DFT results

Task: estimate the WC result for In$_6$Au$_3$Ba$_3$Si$_2$Ge in Fmm2, orthorhombic.
Answer: theoretical bandgap 0.0 eV

Task: estimate the DFT (r2SCAN) result for the (11$\bar{2}$0) surface of SnHf$_6$C in R$\bar{3}$, rhombohedral (8.5 Å thick).
Answer: theoretical bandgap 0.0 eV

Task: estimate the PET-OMat-S (machine-learned potential) result for Ni substituting for Pt (site 2 of 4) in Sc2NbPt9 in P4/mmm (1 in 18).
Answer: substitution energy E$_{sub}$ 0.7 eV

Task: estimate the EV93 result for a Mn-for-Sn substitution in stannite-type copper zinc tin sulphide (1 out of 4).
Answer: total magnetization of the cell 3.024 μ_B and highest spin moment of any atom 3.780 μ_B

Task: estimate the hybrid DFT (HSE06) result for an Al-for-Mn substitution in defect chalcopyrite manganese selenogallate (1 out of 5).
Answer: theoretical widest DOS gap near the Fermi level E$_F$ 2.089 eV and highest spin moment of any atom 4.438 μ_B
When undoped MnGa2Se4 (defective chalcopyrite, I-4) is measured, the band gap is 2.67 eV (single crystal, 0 K, temperature-dependent optical absorption).

Task: estimate the revPBE0 result for ordered Rb$_{0.5}$Cs$_{0.5}$Au$_2$As in F222, orthorhombic.
Answer: E$_{onset}$ (α = 10 μm⁻¹) 2.497 eV, optical reflectance for 589 nm light 30.26 %, extinction coefficient at 589 nm 0.001, refractive index at 193 nm 1.335 and extinction coefficient at 193 nm 1.301

Task: estimate the hybrid DFT (HSE06) result for the (0 1 0) surface of Ni$_2$Co in C2/c, monoclinic (11.0 Å thick).
Answer: D(E) averaged from about 0.2 eV below to about 0.2 eV above E$_F$ 0.250 states/eV per atom, spin polarization near E$_F$ -17.38 % and highest spin moment of any atom 2.309 μ_B

Task: estimate the DFT-PBEsol result for a Pt-for-Pd substitution (site 1 of 3) in ZnPd$_8$Mg$_2$ in P4/mmm, tetragonal (1 out of 32).
Answer: substitution energy E$_{sub}$ -0.1 eV

Task: estimate the DFT (r2SCAN) result for L12 Ni$_3$Ge.
Answer: unit cell dimension a 3.534 Å, D$_{calc}$ 9.356 g/cc, average nearest-neighbor distance 2.499 Å and shortest interatomic distance d$_{min}$ 2.499 Å
Experimentally, it has a = 3.57 Å (ordered Cu3Au type).

Task: estimate the DFT (LDA) result for the (1 1 0) surface of CuRu$_2$Sc$_3$ in P4/mmm, tetragonal (9.1 Å thick) (remark: doubtful: it includes the strain energy of another functional's geometry).
Answer: γ$_{surf}$ 2.0 J/m2

Task: estimate the hybrid DFT (HSE06) result for Zn$_2$Cd$_3$MgSe$_6$ in Cm, monoclinic.
Answer: theoretical widest DOS gap near the Fermi level E$_F$ 1.952 eV and theoretical electronic gap between occupied and empty levels 1.952 eV

Q: What does SevenNet-l3i5 (machine-learned potential) give for a Pb-for-Sn substitution (8-fold site) in Sn$_4$Ga$_2$Mn$_6$Y in P6/mmm, hexagonal (1 out of 12)?
A: The substitution energy E$_{sub}$ is 0.9 eV.